Q: What does GFN1-xTB (tight binding) give for gray tin (Sn) (-2% [111] uniaxial strain) (remark: without LO-TO splitting)?
A: The highest zone-center phonon is 219 cm⁻¹.
As measured, Sn (alpha-Sn, diamond structure, Fd-3m) has a highest zone-centre phonon of 197 cm⁻¹ (film, Raman spectroscopy).

Q: What does PBEsol give for B2 CuPd (+2% [110] uniaxial strain) (remark: without LO-TO splitting)?
A: The highest zone-center phonon is 229 cm⁻¹.

Task: estimate the MACE-MPA-0 (machine-learned potential) result for tetragonal YC2 (I4/mmm) ([001]–[100] shear strain: +1.5%) (remark: without LO-TO splitting).
Answer: highest zone-center phonon 1646 cm⁻¹

Q: What does r2SCAN give for PtIrW2 (Pmm2) (remark: without LO-TO splitting)?
A: The highest zone-center phonon is 190 cm⁻¹.

Task: estimate the PBEsol result for LiGa2Sn (Fm-3m) (on the lattice of LiAg2Sn) (remark: without LO-TO splitting).
Answer: highest zone-center phonon 246 cm⁻¹

Q: What does MACE-MPA-0 (machine-learned potential) give for TaMoCN (P4/mmm) (remark: without LO-TO splitting)?
A: The highest zone-center phonon is 376 cm⁻¹.

Q: What does WC give for AuGa2 (Fm-3m) (at 10 GPa) (remark: without LO-TO splitting)?
A: The highest zone-center phonon is 185 cm⁻¹.

Task: estimate the PBEsol result for wurtzite ZnS (P63mc) (remark: without LO-TO splitting).
Answer: highest zone-center phonon 338 cm⁻¹
When ZnS (F-43m) is measured, the highest zone-centre phonon is 277 cm⁻¹ (Raman scattering at room temperature).

Task: estimate the PBEsol result for VNbC (P3m1) (remark: without LO-TO splitting).
Answer: highest zone-center phonon 654 cm⁻¹

Task: estimate the PBEsol result for ScAu2In (Fm-3m) (remark: without LO-TO splitting).
Answer: highest zone-center phonon 184 cm⁻¹

Task: estimate the PBEsol result for antifluorite Li2S (at a pressure of 3 GPa) (remark: without LO-TO splitting).
Answer: highest zone-center phonon 417 cm⁻¹
Experimentally, Li2S (Fm-3m) at ambient pressure has a highest zone-centre phonon of 373 cm⁻¹ (powder, Raman spectroscopy).

Q: What does PBEsol give for HgGa2 (Fm-3m) (remark: without LO-TO splitting)?
A: The highest zone-center phonon is 127 cm⁻¹.

Task: estimate the rev-vdW-DF2 result for ordered Si0.5Ge0.25Sn0.25 (Pmm2) (under biaxial strain of +0.75% in the (001) plane) (remark: without LO-TO splitting).
Answer: highest zone-center phonon 423 cm⁻¹

Task: estimate the PET-OMAD-S (machine-learned potential) result for cubic diamond (C) (-0.8% [001] uniaxial strain) (remark: without LO-TO splitting).
Answer: highest zone-center phonon 1300 cm⁻¹
In experiments on unstrained C (diamond, Fd-3m), the highest zone-centre phonon is 1332 cm⁻¹ (single crystal, Raman).

Task: estimate the PBEsol result for Ta2VCN2 (P3m1) (remark: without LO-TO splitting).
Answer: highest zone-center phonon 693 cm⁻¹

Task: estimate the PBEsol result for B4 MgSe (at a pressure of 3 GPa) (remark: without LO-TO splitting).
Answer: highest zone-center phonon 309 cm⁻¹

Task: estimate the LDA result for L12 PbPd3 (remark: without LO-TO splitting).
Answer: highest zone-center phonon 193 cm⁻¹

Task: estimate the r2SCAN result for AlAg (P-3m1) (remark: without LO-TO splitting).
Answer: highest zone-center phonon 337 cm⁻¹

Q: What does PET-OMAD-S (machine-learned potential) give for BiRbS2 (R-3m) (remark: without LO-TO splitting)?
A: The highest zone-center phonon is 247 cm⁻¹.

Task: estimate the PET-MAD-S 1.6 (machine-learned potential) result for SnTa3 (Pm-3n) (remark: without LO-TO splitting).
Answer: highest zone-center phonon 179 cm⁻¹

Task: estimate the PBEsol result for hexagonal La2O2S (at a pressure of 2 GPa) (remark: without LO-TO splitting).
Answer: highest zone-center phonon 409 cm⁻¹

Q: What does PET-OMAD-S (machine-learned potential) give for ScNaSe2 (R-3m) (remark: without LO-TO splitting)?
A: The highest zone-center phonon is 279 cm⁻¹.

Task: estimate the PBEsol result for ordered Ga0.5Al0.5P (P3m1) (remark: without LO-TO splitting).
Answer: highest zone-center phonon 436 cm⁻¹

Q: What does PET-MAD-S 1.6 (machine-learned potential) give for Zn2Nb (Fd-3m) (remark: without LO-TO splitting)?
A: The highest zone-center phonon is 321 cm⁻¹.

Q: What does PET-OMat-S (machine-learned potential) give for InBNAs (R3m) (remark: without LO-TO splitting)?
A: The highest zone-center phonon is 812 cm⁻¹.

Q: What does MACE-MPA-0 (machine-learned potential) give for silver subfluoride (Ag2F) (P-3m1) (+1% uniaxial strain along [1-100]) (remark: without LO-TO splitting)?
A: The highest zone-center phonon is 243 cm⁻¹.

Task: estimate the PET-MAD-S 1.6 (machine-learned potential) result for AlB2-type NbB2 (P6/mmm) (+1% [11-20] uniaxial strain) (remark: without LO-TO splitting).
Answer: highest zone-center phonon 756 cm⁻¹

Q: What does PBEsol give for NaPCO (R3m) (remark: without LO-TO splitting)?
A: The highest zone-center phonon is 1798 cm⁻¹.

Task: estimate the PBEsol result for NiB (Cmcm) (+2% biaxial strain in the (001) plane) (remark: without LO-TO splitting).
Answer: highest zone-center phonon 798 cm⁻¹

Task: estimate the PBEsol result for Ti2ZrNbN4 (P4/mmm) (remark: without LO-TO splitting).
Answer: highest zone-center phonon 632 cm⁻¹

Q: What does PET-OMAD-S (machine-learned potential) give for ordered AlP0.5As0.5 (R3m) (remark: without LO-TO splitting)?
A: The highest zone-center phonon is 437 cm⁻¹.

Task: estimate the PBEsol result for Al3PAs2 (P3m1) (under biaxial strain of +2% in the (10-10) plane) (remark: without LO-TO splitting).
Answer: highest zone-center phonon 410 cm⁻¹